When a Tl-for-In substitution (TlIn) in monoclinic Ag1 In1 Se3 Zn1 (Cm) (1 out of 6) is calculated with DFT-HSE06, the calculated widest gap near the Fermi level is 0.791 eV and the calculated gap between filled and empty levels is 0.791 eV.
When a two-dimensional structure of Al1 Au1 Br3 Cl1 is calculated with DFT-r2SCAN, the lattice constant a is 6.389 Å, the lattice constant b is 6.971 Å and the height between the outermost atoms is 3.512 Å.
When triclinic O9 Y1 Zr4 (P1) is calculated with AM05 (remark: doubtful: the average over energy may be far from the value at the Fermi level itself, and can even change the other way), the density of states within about 0.4 eV of the Fermi level is 0.306 states/eV per atom.
We ran WC on rhombohedral Fe2 O3 (0001) (R-3c) (6.6 Å thick film) and found that its density of states within about 0.2 eV of the Fermi level is 0.809 states/eV per atom, its spin polarisation near the Fermi level is -92.16 % and its largest spin moment on one atom is 3.340 μB.
When HgSn3SbAs (P21/m) is calculated with DFT-r2SCAN, the shortest distance between two atoms is 2.830 Å.
We ran DFT-r2SCAN on a Sn-for-P substitution (SnP) (site 1 of 2) in orthorhombic ordered GaP0.6Sb0.4 (Imm2) (1 out of 9) and found that its lattice constant a is 4.067 Å, its lattice constant b is 20.41 Å, its lattice constant c is 5.761 Å, its mean distance from the doped site to its 4 nearest neighbours is 2.576 Å and its change in volume per atom is 2.346 %.
When tetragonal Al5 Sc2 Zr1 (I4/mmm) is calculated with DFT-r2SCAN, the density of states within about 0.4 eV of the Fermi level is 0.477 states/eV per atom.
When a Cd-for-In substitution (CdIn) (site 4 of 5) in monoclinic In5 S6 Tl1 (P21/m) (1 out of 20) is calculated with DFT-r2SCAN, the lattice constant a is 8.826 Å, the lattice constant b is 3.945 Å, the lattice constant c is 17.74 Å, the mean distance from the doped site to its 4 nearest neighbours is 2.631 Å and the change in volume per atom is -0.282 %.
We ran r²SCAN+D3(BJ) on a two-dimensional structure of trigonal Al1 Ga1 S1 Se1 (P3m1) (layer count 2) and found that its cleavage energy is 0.28 J/m2.
When neutral P on the In site (PIn) (next to 2 P and 2 Sb) in orthorhombic Al1 In5 P4 Sb2 (Pmm2) (supercell of 24 atoms) is calculated with DFT-r2SCAN, the net spin moment of the cell is 0.000 μB and the largest spin moment on one atom is 0.000 μB.
We ran MACE-MPA-0 (machine-learned potential) on cubic Co1 Y2 Zn1 (110) (Fm-3m) (4.8 Å thick film) and found that its surface energy is 0.82 J/m2.
When orthorhombic I1 O2 Pb1 Sb1 (100) (Cmcm) (5.7 Å thick film) is calculated with BEEF-vdW (remark: doubtful: it includes the strain energy of another functional's geometry), the surface energy is 0.39 J/m2.
When rhombohedral Ag2 La1 Zn1 (11-20) (R-3m) (6.9 Å thick film) is calculated with PET-OMat-S (machine-learned potential), the surface energy is 0.78 J/m2.
We ran DFT (LDA) on tetragonal Sc4 Zr5 (I4/mmm) (remark: doubtful: it includes the strain energy of another functional's geometry) and found that its energy of formation is 0.05 eV/atom.
We ran r²SCAN+D3(BJ) on a Ta-for-Os substitution (TaOs) in rhombohedral Cl6 Li2 Os1 (R-3) (1 out of 4) and found that its lattice constant a is 6.194 Å, its lattice constant c is 17.14 Å, its mean distance from the doped site to its 6 nearest neighbours is 2.361 Å and its change in volume per atom is 1.233 %.
We ran DFT-r2SCAN on orthorhombic Ir1 Mo3 Ta4 (Pmmm) and found that its volume is 16.5 Å³/atom.
We ran WC on the (010) surface of CdHgS2 (Pmc21) (14.3 Å film) (remark: doubtful: it includes the strain energy of another functional's geometry) and found that its surface energy is 0.23 J/m2.
We ran MACE-MPA-0 (machine-learned potential) on a Ni-for-Fe substitution (NiFe) in tetragonal B2 Fe1 Nb2 (P4/mbm) (1 out of 6) and found that its substitution energy is -0.20 eV.
We ran PET-OMat-S (machine-learned potential) on tetragonal In4 Mg1 Sr5 (110) (P4/mmm) (8.6 Å thick film) and found that its surface energy is 0.45 J/m2.
When a Hf-for-Ca substitution (HfCa) (7-fold site) in hexagonal Ca5 Ir3 O12 (P-62m) (1 out of 10) is calculated with rev-vdW-DF2 (remark: doubtful: the average over energy may be far from the value at the Fermi level itself, and can even change the other way), the density of states within about 0.4 eV of the Fermi level is 0.484 states/eV per atom.
We ran optB86b-vdW on tetragonal Al2 Cu1 Se4 (101) (I-42m) (4.8 Å thick film) and found that its work function is 6.00 eV.
When orthorhombic Ba1 F4 H2 O2 Te1 (Pmn21) is calculated with DFT-HSE06, the calculated band gap is 6.49 eV. In the lab, Ba1 F4 H2 O2 Te1 (Pmn21) shows an optical gap of 5.9 eV.
We ran DFT-PBEsol on monoclinic Cu3 S1 Sb1 Te3 (Cm) and found that its volume is 24.9 Å³/atom.
We ran DFT-HSE06 on orthorhombic Al2 As3 In3 P2 (Imm2) and found that its calculated band gap is 1.46 eV.